Calculated properties

KMnCl$_3$ (potassium manganese chloride) (Pm-3m), -3% equibiaxial strain in (111), other strain components zero | SCAN+rVV10 | net moment 0.0 μB per atom
CoTaHfSi$_2$ (I-4m2) | BEEF-vdW | net moment 0.3 μB per atom
Co3SiGe2 (P-3m1) | MS1 | net moment 0.5 μB per atom
LaVO3 (Imma), on the lattice of LaCrO3 | PBEsol | net moment 0.0 μB per atom
MnMg$_6$As$_2$ (P3) | r2SCAN+SOC | net moment 0.4 μB per atom
Pd$_7$Co$_2$ (P-31m) | r2SCAN | net moment 0.7 μB per atom
Al$_2$Cu$_2$FeMnTi$_2$ (P-4m2), lattice fixed to that of Ti$_2$MnFePt$_2$Al$_2$ | PBEsol | net moment 0.1 μB per atom
Ga$_3$Fe$_4$Mg (R-3m), at 8 gigapascals | PBEsol | net moment 0.5 μB per atom
AlCo$_6$ (R-3), at 3 gigapascals | PBEsol | net moment 1.3 μB per atom
SnNiY$_2$O$_6$ (P4/mmm) | revTPSS | net moment 0.2 μB per atom
MnKRbF$_6$ (F-43m), ↑↑ spin arrangement | WC | net moment 0.3 μB per atom
CrTa$_2$Ge$_3$C$_6$ (P3m1) | LDA | net moment 0.1 μB per atom
NiMnTe$_2$O$_8$ (P-3m1), lattice fixed to that of MnNiSe$_2$O$_8$ | PBEsol | net moment 0.6 μB per atom
Ni$_5$Pu (P6/mmm), +0.5% (0001) biaxial strain | r2SCAN | net moment 1.1 μB per atom
CoCr$_8$ (I4/mmm), [100] axis strained uniaxially by -1.2% | r2SCAN | net moment 0.4 μB per atom
PtMo$_2$VTe$_8$ (P2/m) | HSE06 (remark: doubtful) | net moment 0.2 μB per atom
Sn$_4$Ag$_3$Co$_5$Zr$_4$ (P-43m) | MS2 (remark: doubtful) | net moment 0.4 μB per atom
ZnFe$_3$ (I4/mmm) | r2SCAN (remark: doubtful: it relaxed to a cell whose proportions differ from the given one's by over 8%) | net moment 2.0 μB per atom
Fe$_9$Hf$_2$Sc (R-3m), +3% (0001) biaxial strain | r2SCAN | net moment 1.5 μB per atom
CePt2Zn3 (P6/mmm) | LDA | net moment 0.1 μB per atom
NiCo$_2$Ir$_{12}$ (I4/m) | PBEsol+SOC | net moment 0.2 μB per atom
Mn$_{23}$C$_6$ (Fm-3m), at 1.5 gigapascals | BEEF-vdW (remark: doubtful: the cells may be in different spin or electronic states, so their differences needn't come from the stated change) | net moment 0.4 μB per atom
Ni4Au5 (I4/mmm) | mBEEF | net moment 0.3 μB per atom
tetrataenite (NiFe) | HSE06 | net moment 1.8 μB per atom [experiment: NiFe (alloy, Fm-3m): saturation moment per atom = 1.64 μB (magnetic induction)]
TbSF (P4/nmm) | PBEsol | net moment 2.0 μB per atom
InPd$_6$Cr (P4/mmm), [100] axis strained uniaxially by +0.5% | GAM | net moment 0.0 μB per atom
CoIn2PbO6 (R3) | rMS-RPBEl | net moment 0.3 μB per atom
Ir$_3$Mn (Pm-3m) | PBEsol+SOC | net moment 0.5 μB per atom
langasite-type Sr$_3$Fe$_3$Si$_2$NbO$_{14}$, ↑↑↓ | PBEsol+SOC | net moment 0.2 μB per atom
Fe$_3$B$_2$ (P4/mbm), at 1.5 gigapascals | r2SCAN | net moment 1.4 μB per atom
InSmTeSe (R3m) | HSE06 | net moment 1.4 μB per atom
OsBa$_2$P$_2$ (I4/mmm) | r2SCAN | net moment 0.1 μB per atom